When tetragonal La4310 is calculated with PBEsol, the V/N is 11.6 Å³ per atom. Experimentally, La4Ni3O10 (Cmce) has a volume of 12.16 Å³/atom (diffraction).
When Ni2GeO4 [Fd-3m] (-0.75% biaxial strain in the (001) plane) is calculated with CHGNet 0.3.0 (machine-learned potential), the V/N is 10.3 Å³ per atom.
When AuCuSn2 [P3m1] (-2% uniaxial strain along [0001]) is calculated with PBEsol, the V/N is 20.1 Å³ per atom.
We ran MACE-MPA-0 (machine-learned potential) on ordered CdS₀.₂₅Se₀.₂₅Te₀.₅ [Pm] (under 1 GPa) and found that its V/N is 31.6 Å³ per atom.
When Al₃CuS₃Te₂ [P6̄2m] is calculated with PBE, the V/N is 28.4 Å³ per atom.
We ran PBE on Heusler Ni2MnGe [Fm-3m] and found that its V/N is 12.2 Å³ per atom.
We ran r²SCAN on B20 nickel monosilicide and found that its V/N is 11.1 Å³ per atom. In experiments on NiSi (Pnma), the volume is 12.09 Å³/atom (diffraction).
When ordered Ta₀.₅Nb₀.₅C [P6̄m2] (-0.8% isotropic strain within the (0001) plane) is calculated with PBE, the V/N is 13.0 Å³ per atom.
When Na2HgCl3 [P-3m1] is calculated with WC, the V/N is 23.4 Å³ per atom.
When Zr₂MoN₃ [P3̄m1] (+1% isotropic strain within the (0001) plane) is calculated with PBEsol, the V/N is 11.2 Å³ per atom.
We ran LDA on SnPbSeTe [P4/mmm] and found that its V/N is 29.1 Å³ per atom.
We ran rVV10 on GaBAs₂ [P6̄m2] and found that its V/N is 23.8 Å³ per atom.